1. Mg3Cd5Se16 (P1, No. 1): HSE06 calculated minimum direct band gap 2.08 eV
2. RuO(OH) (P21/c, No. 14): r2SCAN calculated minimum direct band gap 0.68 eV
3. ZnGa2GeN4 (I-42m, No. 121): HSE06 calculated minimum direct band gap 3.00 eV, calculated band gap in the presence of spin-orbit coupling 3.00 eV, density ρ 6.10 g/cc, ΔE vs. competing phases 9 meV atom⁻¹ [observed: ZnGa2GeN4 (alloy, P63mc): band gap = 3.02 eV]
4. SnGeTeSe (Pmn21, No. 31): HSE06 calculated minimum direct band gap 1.16 eV